Task: estimate the HSEsol result for Au2CdGeS4 in Pmn2_1 ((100) biaxial strain, ε = +1.6%).
Answer: computed electronic band gap 2.0 eV

Q: What does PBEsol give for Pd2Ge in P-62m (constrained to the Ni2Ge lattice)?
A: The computed electronic band gap is 0.0 eV.

Task: estimate the PBEsol result for TiSb3P in Pm (under uniaxial strain of +2% in the [010] direction).
Answer: computed electronic band gap 0.0 eV

Task: estimate the vdW-DF result for ZnGa2S4 in P-3m1 (constrained to the ZnIn2S4 lattice).
Answer: computed electronic band gap 0.4 eV

Task: estimate the HSE06 result for Ru2Ni3Al3Si2 in Amm2 ((001) biaxial strain, ε = +1%).
Answer: computed electronic band gap 0.0 eV

Q: What does r2SCAN give for V2Si in I4/mcm (constrained to the Ta2Si lattice)?
A: The computed electronic band gap is 0.0 eV.

Task: estimate the r2SCAN result for Hf2CSe MAX phase (+2.4% biaxial strain parallel to (0001), zero out-of-plane strain).
Answer: computed electronic band gap 0.0 eV

Task: estimate the HISS result for C4H6 in C2/m ((001) biaxial strain, ε = -2.25%).
Answer: computed electronic band gap 6.6 eV

Task: estimate the LDA result for Chevrel-phase Mo3Te4 (under uniaxial strain of +2% in the [0001] direction).
Answer: computed electronic band gap 0.0 eV
In experiments on unstrained Mo3Te4 (hR15, R-3), the band gap is 0 eV (a metal, no gap).

Q: What does r2SCAN give for CoIrCuZn in F-43m?
A: The computed electronic band gap is 0.0 eV.

Task: estimate the HSE06 result for UCu2Sn2 in P4/nmm.
Answer: computed electronic band gap 0.0 eV

Task: estimate the HSE06 result for AuScO2 in R-3m.
Answer: computed electronic band gap 3.0 eV

Q: What does OFR2 give for ScIrNiGe2 in I-4m2 (constrained to the ScCoNiGe2 lattice)?
A: The computed electronic band gap is 0.0 eV.

Task: estimate the HSE06 result for Mo2O2ICl7 in P1 ((100) biaxial strain, ε = -0.75%).
Answer: computed electronic band gap 1.2 eV

Task: estimate the LDA result for In2Al4As3P3 in P3m1 ((0001) biaxial strain, ε = -1.5%).
Answer: computed electronic band gap 0.6 eV

Task: estimate the MVS result for Pb2ErNbO6 in Fm-3m.
Answer: computed electronic band gap 0.0 eV

Q: What does HSE06 give for Ga2O3 in Pbca?
A: The computed electronic band gap is 4.4 eV.
In experiments on Ga2O3 (beta, monoclinic, C2/m), the band gap is 4.6 eV (powder, 300 K, diffuse reflectance).

Q: What does HSE06+D3 give for beta-InSe in P63/mmc (at 0.5 GPa)?
A: The computed electronic band gap is 1.2 eV.
Experimentally, InSe (P63/mmc) at ambient pressure has a band gap of 1.27 eV (300 K, optical absorption).

Task: estimate the LAK result for Al7As3Sb4 in R3m.
Answer: computed electronic band gap 1.0 eV

Task: estimate the HSE06 result for SnGeSi2O8 in Pm.
Answer: computed electronic band gap 4.3 eV

Task: estimate the r2SCAN result for NaCl-type HgSe (initial structure: rock salt).
Answer: computed electronic band gap 0.0 eV
Measurements on HgSe (F-43m) find a band gap of 0.0 eV (zero-gap material).

Task: estimate the r2SCAN result for Ir3NiSi2 in Ibam.
Answer: computed electronic band gap 0.0 eV

Task: estimate the HSE06 result for epsilon-FeSi.
Answer: computed electronic band gap 1.5 eV
Measurements on it find a band gap of 0.05 eV (B20, at low temperature, approximate).

Q: What does evGW@r2SCAN give for B-Ta2O5 in C2/c (-4.5% uniaxial strain along [100], other dimensions held)?
A: The computed electronic band gap is 5.6 eV.
In the lab, Ta2O5 (phase not stated) shows a band gap of 4.0 eV (n-type).

Q: What does OFR2 give for Mg2AlSbN4 in Pmn2_1 (under uniaxial strain of +0.75% in the [001] direction)?
A: The computed electronic band gap is 1.8 eV.

Task: estimate the HSE06 result for Cs2UBr6 in Fm-3m (remark: doubtful).
Answer: computed electronic band gap 0.0 eV

Q: What does r2SCAN give for USbS in P4/nmm?
A: The computed electronic band gap is 0.0 eV.

Q: What does r2SCAN give for Rh5Co in P4/mmm (under uniaxial strain of -2% in the [001] direction)?
A: The computed electronic band gap is 0.0 eV.

Q: What does PBEsol+D3(BJ) give for AgAuI4 in C2/m?
A: The computed electronic band gap is 0.0 eV.

Task: estimate the mBEEF result for Ti3S4Te2 in P-3m1 (-0.75% biaxial strain in the (0001) plane).
Answer: computed electronic band gap 0.0 eV

Task: estimate the HSE06 result for Ta3VC2P2 in P-3m1.
Answer: computed electronic band gap 0.0 eV

Q: What does HSE12s give for Ti2FePd9 in P4/mmm?
A: The computed electronic band gap is 0.0 eV.